Simulation summary

compound, symmetry, case, expt., method, result
Sr₂IrO₅, Pna2₁, -, -, HSE06, calculated min. direct gap 2.12 eV
Cu₂NiIn, P3m1, -, -, r2SCAN, V/N 14.2 Å^3/atom
In₂Mo₂O₉, Pnma, -, -, "the learned potential PET-MAD, at its own relaxed structure and not DFT's", equilibrium volume predicted by a machine-learned interatomic potential 17.42 Å^3/atom; formation energy from a machine learning potential at its own optimized geometries -1.939 eV per atom; MLIP energy above competing phases (MLIP-relaxed structures) 70 meV atom⁻¹
CaLaNi, Cmcm, -, -, r2SCAN, net magnetization 0.00 μ_B/atom
TeF4, P212121, -, -, r2SCAN+rVV10, compression modulus 20 GPa
SrTcO₃, I4/mcm, -, "SrTcO3 (orthorhombic perovskite, Pnma): ordered moment 2.13 μB (for Tc, 4 K)", r2SCAN, largest site-resolved magnetic moment 1.49 Bohr magnetons; μ_0M 0.00 T; energy gain of the FM state over the most stable alternative spin configuration -369 meV per magnetic atom
MnFe₃, Fm3̄m, (331) surface plane, -, r2SCAN, surface energy 2.19 J/m2
tetragonal TlInSe2, I4/mcm, -, -, optB86b-vdW, net magnetization 0.00 μ_B/atom
Nb₅Fe₂Al₁₃, I4/m, -, -, PBEsol, shear modulus of elasticity 90 GPa; tensile modulus 222 GPa
tetragonal SiS2, I-42d, -, "SiS2 (Ibam): formation enthalpy -250 kJ/mol (298 K, thermochemical tables)", r2SCAN+rVV10, E_f -0.75 eV per atom
Zr₂Mn₃Al, R3̄m, -, -, r2SCAN, net magnetization 0.00 μ_B/atom
V₃Mn₆AlSi₂, Immm, -, -, r2SCAN, largest site-resolved magnetic moment 3.32 Bohr magnetons; μ_0M 1.00 T; Fermi-level spin polarization magnitude 60 %
LiSr₂HgSnBi, P3m1, -, -, r2SCAN, compression modulus 35 GPa
La₃MoAs₅, P1, -, -, r2SCAN+rVV10, net magnetization 0.00 μ_B/atom
CuFeGaRhO₅, P3m1, -, -, r2SCAN+U+rVV10, shear modulus of elasticity 55 GPa; tensile modulus 153 GPa
Na₅Cd₄ReO₁₀, C2/m, -, -, HSE06, calculated band gap 2.33 eV